| Crystal | Symmetry | Case | experiment | Functional | Remark | Result |
|---|---|---|---|---|---|---|
| Mn2O4Sr | C2/c, monoclinic | +1.5% [100] uniaxial strain, lateral dimensions fixed | - | PBE | - | largest spin moment on one atom 2.959 μB; energy relative to the unstrained cell 1.069 meV/atom; uniaxial stress, positive in tension 1.784 GPa |
| CuO2Zn | P-4m2, tetragonal | - | - | HSE03 | - | largest spin moment on one atom 0.643 μB |
| CaNiO6Si2 | C2/c, monoclinic | uniaxial strain ε = +1% along [001] | - | PBE+U | - | largest spin moment on one atom 1.762 μB |
| Mn2Se3O9 | P63/m | - | - | r2SCAN | - | largest spin moment on one atom 3.930 μB |
| Co2AlO4 | Imma | - | - | PBEsol | not the ground state; doubtful: two programs disagree under PBEsol | largest spin moment on one atom 2.443 μB |
| CdFeCr2O6 | Pmc21 | - | - | PBE+U | - | largest spin moment on one atom 4.250 μB |
| Fe4O9V2 | P21/c, monoclinic | - | - | PBE+U | - | largest spin moment on one atom 4.240 μB |
| CoF4Fe | Cmmm, orthorhombic | uniaxial strain ε = -2.4% along [010] | - | PBEsol+U | - | largest spin moment on one atom 3.445 μB |
| CrCsO8Sn3 | Cm, monoclinic | - | - | r2SCAN | - | largest spin moment on one atom 2.910 μB |
| Co2NiO4 | Imma, orthorhombic | - | - | r2SCAN | - | largest spin moment on one atom 2.500 μB |
| FeLaNaO6Ta | F-43m, cubic | - | - | PBEsol+U | - | largest spin moment on one atom 4.301 μB |
| CaCr2O6Si | C2, monoclinic | - | - | r2SCAN | - | largest spin moment on one atom 2.950 μB |
| AgF4FeLi | Pc, monoclinic | - | - | PBE+U | - | largest spin moment on one atom 3.780 μB |
| ordered Zn0.5Cd0.5CuF4 | I422, tetragonal | - | - | PBE+U | - | largest spin moment on one atom 0.774 μB |
| Cl3NiRb | P63/mmc, hexagonal | uniaxial strain ε = +2% along [0001] | unstrained Cl3NiRb (hexagonal, P63/mmc): ordered moment = 1.5 μB (for Ni, 4.2 K) | PBE | - | largest spin moment on one atom 1.490 μB; energy relative to the unstrained cell 1.238 meV/atom; uniaxial stress, positive in tension 0.940 GPa |
| Ge3NaO8V | P-1, triclinic | - | - | PBE+U | - | largest spin moment on one atom 1.870 μB |
| CaCoCr3O8 | R-3m, rhombohedral | - | - | PBE+U | - | largest spin moment on one atom 2.500 μB |
| FeGe3Ta4 | I4/mcm, tetragonal | - | - | PBE | - | largest spin moment on one atom 2.400 μB |
| CoCu2S4Sn | Fmm2, orthorhombic | - | - | PBEsol | - | largest spin moment on one atom 1.814 μB |
| InK2NiP2 | Cmce, orthorhombic | - | - | PBE | - | largest spin moment on one atom 0.000 μB |
| AgCoF6Fe | P42nm, tetragonal | - | - | r2SCAN | - | largest spin moment on one atom 4.240 μB |
| Ag3Co4CsF12 | Amm2, orthorhombic | - | - | r2SCAN | - | largest spin moment on one atom 2.740 μB |
| ClINi | - | 2D slab, -0.5% in-plane biaxial strain | - | LDA+U | - | largest spin moment on one atom 1.480 μB |
| LiMnAs | P4/nmm | - | ordered moment = 3.72 μB (for Mn, at 1.6 K, by neutron diffraction, on a powder) | PBE | - | largest spin moment on one atom 3.853 μB |
| Cr7MgO12 | Im-3, cubic | - | - | r2SCAN | - | largest spin moment on one atom 3.040 μB |
| Sr2Co2Zn5F18 | P-1 | - | - | PBE+U | - | largest spin moment on one atom 2.790 μB |
| FeGaSn | Cmce, orthorhombic | - | - | PBE | - | largest spin moment on one atom 2.160 μB |
| Cr2O3 | R-3c, rhombohedral | +1% isotropic strain within the (10-10) plane | unstrained Cr2O3 (R-3c): ordered moment = 2.8 μB (for Cr, 4.2 K) | WC | - | largest spin moment on one atom 2.648 μB |
| CuGdSn | P63mc, hexagonal | +2% [1-100] uniaxial strain, lateral dimensions fixed | unstrained CuGdSn (P63mc): ordered moment = 6 μB (polycrystal, for Gd, 4 K, neutron powder diffraction) | PBE | - | largest spin moment on one atom 6.805 μB; energy relative to the unstrained cell 3.434 meV/atom; uniaxial stress, positive in tension 2.664 GPa |
| Cd3CrO6Rh | R-3c, rhombohedral | - | - | PBE+U | - | largest spin moment on one atom 2.930 μB |
| Cl2Mn | C2/m, monoclinic | - | - | rSCAN | - | largest spin moment on one atom 4.509 μB |
| F12Mg3NiRb4 | Cmmm, orthorhombic | - | - | r2SCAN | - | largest spin moment on one atom 1.780 μB |